Computed values

Q: What does rev-vdW-DF2 give for ordered Sn₀.₅Ge₀.₅S (P2₁/m, monoclinic)?
A: The mean atomic volume is 22.5 Å3/atom.

Q: What does r2SCAN meta-GGA give for CaLaSi2 (Amm2)?
A: The mean atomic volume is 24.7 Å3/atom.

Task: estimate the r2SCAN meta-GGA result for rhenium silicide (Re₅Si₃) (I4/mcm, tetragonal).
Answer: mean atomic volume 13.5 Å3/atom

Task: estimate the r2SCAN meta-GGA result for BaRh intermetallic (Pnma, orthorhombic).
Answer: mean atomic volume 30.1 Å3/atom

Task: estimate the vdW-DF3-opt2 result for La₂PCl₂ (R3̄m, rhombohedral).
Answer: mean atomic volume 28.4 Å3/atom

Q: What does DFT (PBE) give for Rh₆Ge₄Bi (P6̄m2, hexagonal)?
A: The mean atomic volume is 15.9 Å3/atom.

Task: estimate the r2SCAN+rVV10 result for potassium copper scandium telluride (KCuSc₂Te₄) (P2/m, monoclinic).
Answer: mean atomic volume 28.4 Å3/atom

Q: What does r2SCAN+rVV10 give for CrIBr₂ (C2/m, monoclinic)?
A: The mean atomic volume is 29.1 Å3/atom.

Q: What does r2SCAN meta-GGA give for lanthanum platinum silicide (LaPtSi₂) (Cmcm, orthorhombic)?
A: The mean atomic volume is 19.7 Å3/atom.

Task: estimate the r2SCAN+rVV10 result for NiAs-type MgPo (P6₃/mmc, hexagonal).
Answer: mean atomic volume 28.5 Å3/atom

Q: What does r2SCAN meta-GGA give for copper mercury gallium chloride (Cu₅Hg₂Ga₅Cl₂₄) (P2, monoclinic) (treated as non-magnetic)?
A: The mean atomic volume is 26.0 Å3/atom.

Q: What does r2SCAN+rVV10 give for zirconium vanadium arsenide (ZrVAs) (I4/mmm, tetragonal)?
A: The mean atomic volume is 16.5 Å3/atom.

Task: estimate the HSE06+D3 result for gallium aluminum sulfide (GaAlS₃) (R3̄m, rhombohedral).
Answer: mean atomic volume 19.2 Å3/atom

Task: estimate the r2SCAN meta-GGA result for rocksalt ScO (treated as non-magnetic).
Answer: mean atomic volume 11.0 Å3/atom

Task: estimate the r2SCAN+rVV10 result for LaSbSe (I4/mmm, tetragonal).
Answer: mean atomic volume 27.9 Å3/atom

Task: estimate the r2SCAN meta-GGA result for cesium sodium palladium phosphide (CsNaPd₄P₄) (Pmc2₁, orthorhombic).
Answer: mean atomic volume 22.5 Å3/atom

Task: estimate the r2SCAN meta-GGA result for Pt₂GeSb (Pmmn, orthorhombic).
Answer: mean atomic volume 19.0 Å3/atom

Task: estimate the r2SCAN meta-GGA result for lanthanum nickel antimonide (LaNi₂Sb₂) (P4/nmm, tetragonal).
Answer: mean atomic volume 20.3 Å3/atom

Q: What does r2SCAN+rVV10 give for YBF (P3̄m1, trigonal)?
A: The mean atomic volume is 13.7 Å3/atom.

Q: What does r2SCAN meta-GGA give for Y2Pt2Pb (P4/mbm)?
A: The mean atomic volume is 22.5 Å3/atom.

Task: estimate the r2SCAN meta-GGA result for LaCo2Ge2 (I4/mmm).
Answer: mean atomic volume 17.3 Å3/atom

Task: estimate the r2SCAN meta-GGA result for ZrAu₂Hg intermetallic (Fm3̄m, cubic).
Answer: mean atomic volume 19.2 Å3/atom

Q: What does r2SCAN+U give for K2NiF4-type MnSr₂O₄?
A: The mean atomic volume is 12.8 Å3/atom.
In experiments on MnSr2O4 (I4/mmm), the volume is 12.80 Å³/atom (diffraction).

Task: estimate the r2SCAN+rVV10 result for Sc8Sn4O11F10 (P1).
Answer: mean atomic volume 12.6 Å3/atom

Q: What does r2SCAN meta-GGA give for LiAlO2 (I-42d)?
A: The mean atomic volume is 10.1 Å3/atom.
Experiment gives LiAlO2 (P41212) a volume of 10.52 Å³/atom (diffraction).

Task: estimate the r2SCAN+rVV10 result for Cs2ZnS2 (Ibam).
Answer: mean atomic volume 31.4 Å3/atom

Task: estimate the r2SCAN meta-GGA result for BaCu2Ga (R-3m).
Answer: mean atomic volume 22.5 Å3/atom

Task: estimate the r2SCAN meta-GGA result for ScHf2As3Se6 (P-31m).
Answer: mean atomic volume 25.4 Å3/atom

Q: What does r2SCAN meta-GGA give for lanthanum gallium germanide (LaGaGe) (I4₁md, tetragonal)?
A: The mean atomic volume is 23.4 Å3/atom.

Task: estimate the r2SCAN meta-GGA result for MgAu₉ intermetallic (P2/m, monoclinic).
Answer: mean atomic volume 17.5 Å3/atom

Q: What does r2SCAN meta-GGA give for CsVO₄H₂ (Fdd2, orthorhombic)?
A: The mean atomic volume is 16.4 Å3/atom.

Q: What does r2SCAN meta-GGA give for Hf₂Pd₃Au₃ intermetallic (P4̄m2, tetragonal)?
A: The mean atomic volume is 16.8 Å3/atom.